Bi₄Se₃Te₃ (space group R3m, no. 160) by r²SCAN+rVV10 => shear modulus 19 GPa, Young's modulus 48 GPa
CuHg2AlTe4 (space group I-42m) by r²SCAN+rVV10 => shear modulus 18 GPa, Young's modulus 48 GPa
La3RhSe2 (space group Immm) by r2SCAN => shear modulus 28 GPa, Young's modulus 74 GPa
sodium gadolinium sulfide NaGd₄S₅ (space group I4/m, no. 87) by r2SCAN => shear modulus 49 GPa, Young's modulus 122 GPa
potassium silver selenide KAgSe (space group P4/nmm, no. 129) by r2SCAN => shear modulus 14 GPa, Young's modulus 37 GPa
Cu3Au7 (space group C2/m) by r2SCAN => shear modulus 28 GPa, Young's modulus 80 GPa
antiperovskite NSbSr₃ by r²SCAN+rVV10 => shear modulus 43 GPa, Young's modulus 101 GPa
tin tungsten oxide Sn₃WO₆ (space group R3̄, no. 148) by r2SCAN => shear modulus 27 GPa, Young's modulus 71 GPa
BaPt intermetallic (space group P6₃/mmc, no. 194) by r2SCAN => shear modulus 19 GPa, Young's modulus 51 GPa
Cu₄AgSn intermetallic (space group F4̄3m, no. 216) by r2SCAN => shear modulus 34 GPa, Young's modulus 94 GPa
C11b molybdenum digermanide by r2SCAN => shear modulus 151 GPa, Young's modulus 353 GPa
Se₃TeZn₄ (space group R3m, no. 160) by r2SCAN => shear modulus 29 GPa, Young's modulus 74 GPa
Ba2MnTeO6 (space group Fm-3m) by r²SCAN+U => shear modulus 70 GPa, Young's modulus 177 GPa
barium iron tungsten oxide Ba₃Fe₂WO₉ (space group P6₃mc, no. 186) by r²SCAN+U => shear modulus 62 GPa, Young's modulus 161 GPa
Ba6PtAg (space group P-31c) by r2SCAN => shear modulus 6 GPa, Young's modulus 16 GPa
Hf2Ti2C3 (space group C2/m) by r²SCAN+rVV10 => shear modulus 153 GPa, Young's modulus 365 GPa
cubic O₃SrV (space group Pm3̄m, no. 221) by r2SCAN => shear modulus 114 GPa, Young's modulus 288 GPa; vs measured: shear modulus = 90 GPa, Young's modulus = 224 GPa
Sc₂Co₂Ni₁₅ intermetallic (space group R3̄m, no. 166) by r2SCAN => shear modulus 89 GPa, Young's modulus 229 GPa
Ti4Zn2O (space group Fd-3m) by r2SCAN => shear modulus 72 GPa, Young's modulus 187 GPa
SSe₃Zn₄ (space group R3m, no. 160) by r2SCAN => shear modulus 31 GPa, Young's modulus 81 GPa
manganese palladium gallium antimonide Mn₂Pd₄GaSb (space group R3̄m, no. 166) by r2SCAN => shear modulus 23 GPa, Young's modulus 65 GPa
lanthanum tin oxide La₄Sn₂O (space group I4/mmm, no. 139) by r2SCAN => shear modulus 30 GPa, Young's modulus 79 GPa
Mg5Pd2 (space group P63/mmc) by r2SCAN => shear modulus 27 GPa, Young's modulus 72 GPa
calcium indium oxide Ca₃In₂O₆ (space group Pmc2₁, no. 26) by r2SCAN => shear modulus 60 GPa, Young's modulus 156 GPa
Co2NbGa (space group F-43m) by r2SCAN => shear modulus 39 GPa, Young's modulus 108 GPa
nickel orthotellurate (space group R3, no. 146) by r2SCAN => shear modulus 86 GPa, Young's modulus 224 GPa
Sc₇In₃ intermetallic (space group Immm, no. 71) by r2SCAN => shear modulus 43 GPa, Young's modulus 108 GPa
BaSiF6 (space group R-3m) by r2SCAN => shear modulus 29 GPa, Young's modulus 75 GPa
Gd4O4Se3 (space group Cm) by r2SCAN => shear modulus 42 GPa, Young's modulus 110 GPa
gold germanide AuGe₂ (space group Pnnm, no. 58) by r2SCAN => shear modulus 24 GPa, Young's modulus 66 GPa
V₃Mn₄Al intermetallic (space group Pmmm, no. 47) by r²SCAN+rVV10 => shear modulus 85 GPa, Young's modulus 199 GPa
LaGeBO5 (space group P31) by r2SCAN => shear modulus 65 GPa, Young's modulus 169 GPa